| compound | symmetry | system | method | remark | result | measured |
|---|---|---|---|---|---|---|
| P1 Tc2 | Pnma | (101) surface plane | DFT-r2SCAN | on (101), nearest to Tc | activation barrier Ea for H2O(ads) dissociation calculated with the r2SCAN functional 0.49 eV; r2SCAN TS energy for H2O dissociation relative to the gas-phase molecule and clean surface -0.19 eV; final-state energy for H2O dissociation onto adjacent sites (r2SCAN) -1.45 eV | - |
| germanium arsenide | C2/c | (001) surface plane | DFT-r2SCAN | - | ionization energy 5.43 eV | - |
| Ag1 Mg3 O12 P3 Pd1 | Imma | (010) surface plane | r2SCAN+rVV10 | - | specific surface energy 0.92 J m⁻² | - |
| Fe3Pt | P4/mmm | - | DFT-r2SCAN | - | magnetization M 2.32 Bohr magnetons per atom | Fe3Pt (Cu3Au (L1_2) type, ordered, Pm-3m): saturation moment per atom 2.2 μB (extrapolated to 0 K, magnetization) |
| BeGeP2 | I-42d | - | G0W0 from r2SCAN (with r2SCAN's spin-orbit coupling added) | - | computed spin-orbit-corrected G0W0 minimum direct gap 2.08 eV; computed energy of the minimum direct gap above Eg in G₀W₀ with SO coupling 0.29 eV | - |
| Ca1 Hf1 La1 O6 Sc1 | Pc | - | DFT-HSE06 | - | computed minimum direct band gap 5.90 eV | - |
| Ti13Ta3N16 | Pm-3m | - | DFT-r2SCAN | - | computed Eg 0.00 eV | - |
| O6 Sr4 Ti1 | I4/mmm | - | DFT-r2SCAN | - | volumetric mass density 4.93 g cm⁻³; ΔE vs. competing phases 20 meV per atom; cohesive energy (E_coh) 5.81 eV per atom | - |
| Ba1 In2 O4 | Fd-3m | - | DFT-HSE06 | - | formation energy per atom -1.91 eV per atom | - |
| Cu3Be4Al5O16 | P-1 | - | r2SCAN+U | the magnetic order is undecided | maximum local moment m_max 1.01 Bohr magnetons; spontaneous magnetization 0.10 T; ferromagnetic stabilization energy relative to the lowest competing magnetic order -1 meV per magnetic atom | - |
| ZrTaC2 | R-3m | dilute Cu solute | DFT-PBEsol | - | copper heat of solution 2.00 eV; Cu solution enthalpy at saturation 2.00 eV; relaxation volume of the Cu solute 8.6 Å³; change in heat of solution ΔH_sol on going from the elemental reference to saturation 0.00 eV | - |
| MgBe3SiN4 | P21/m | interstitial H | DFT-r2SCAN | in a cell of 36 atoms | binding energy Eb of one inserted H atom -2.93 eV; volume occupied by a single inserted H atom 4.0 Å³ | - |
| As2 Ca1 Mo2 | P-6m2 | - | DFT-r2SCAN | - | compression modulus 59 GPa | - |
| Be1 Ca7 Mg1 Mn15 P16 | P1 | - | DFT-r2SCAN | - | formation energy per atom -0.93 eV per atom | - |
| Au5 Mg1 Ra3 | Pmmn | - | DFT-r2SCAN | - | magnetization M 0.00 Bohr magnetons per atom | - |
| Ba9 Sb2 Te6 | P-31m | - | DFT-HSE06 | - | computed minimum direct band gap 1.58 eV; computed band gap with SOC 1.25 eV | - |
| GeSbTe2I | R-3m | - | DFT-HSE06 | - | computed Eg 0.85 eV | - |
| CsHf2N3 | R3m | - | DFT-r2SCAN | - | magnetization M 0.00 Bohr magnetons per atom | - |
| Al1 Ca3 P3 | P6_3/m | - | DFT-HSE06 | - | computed minimum direct band gap 2.39 eV | - |
| ferroelectric lithium tantalate | R3c | - | DFT-HSE06 | - | computed minimum direct band gap 5.44 eV | smallest direct gap 4.9 eV (298 K) |
| K1 N16 Si8 Ti1 W3 | P6_3/mmc | - | DFT-r2SCAN | - | G 56 GPa; elastic modulus (E) 143 GPa | - |
| Gd1 Ge1 In17 S9 Se8 | R3m | - | a learned potential, harmonic, on a structure that the potential relaxed and DFT didn't | - | lowest zone-center optical phonon frequency (MLIP, imaginary shown as negative) 18 cm^-1; ω_max(Γ) (MLIP, no LO-TO splitting) 358 cm^-1; lowest phonon frequency at cell-doubling wavevectors from a machine-learning potential (negative if imaginary) -13 cm^-1; largest imaginary phonon frequency from a machine-learning potential (given as negative, 0 if none) -13 cm^-1; maximum phonon frequency (machine-learning potential) 381 cm^-1 | - |
| Y3Ni8Ge8 | I4/mmm | (100) surface, no spin | DFT-r2SCAN | - | specific surface energy 1.32 J m⁻² | - |
| K2Zr2SnO7 | Pnma | - | DFT-r2SCAN | - | G 46 GPa; elastic modulus (E) 117 GPa | - |
| KSr2TiTa3Ru8Sn4 | P4/mmm | - | r2SCAN+rVV10 | - | compression modulus 54 GPa | - |
| Al4 Be15 O21 | P31m | - | DFT-r2SCAN | - | mean atomic volume 7.4 Å3/atom | - |
| BeV2O6 | C2/c | - | r2SCAN+U | - | volumetric mass density 2.53 g cm⁻³; ΔE vs. competing phases 9 meV per atom | - |
| BiAsO3 | I41md | - | DFT-r2SCAN | - | formation energy per atom -1.28 eV per atom | - |
| Cs1 Ga1 Hf8 Si5 Te2 | Amm2 | - | r2SCAN+rVV10 | - | magnetization M 0.00 Bohr magnetons per atom | - |
| Ga1 O3 Rh1 | R-3 | - | DFT-r2SCAN | - | magnetization M 0.00 Bohr magnetons per atom | - |
| Sr7Bi2O12 | R32 | - | DFT-HSE06 | - | magnetization M 0.00 Bohr magnetons per atom | - |
| manganese uranate | Pbcn | - | DFT-r2SCAN | - | mean atomic volume 12.5 Å3/atom | MnUO4 (Imma): volume 13.06 Å³/atom (diffraction) |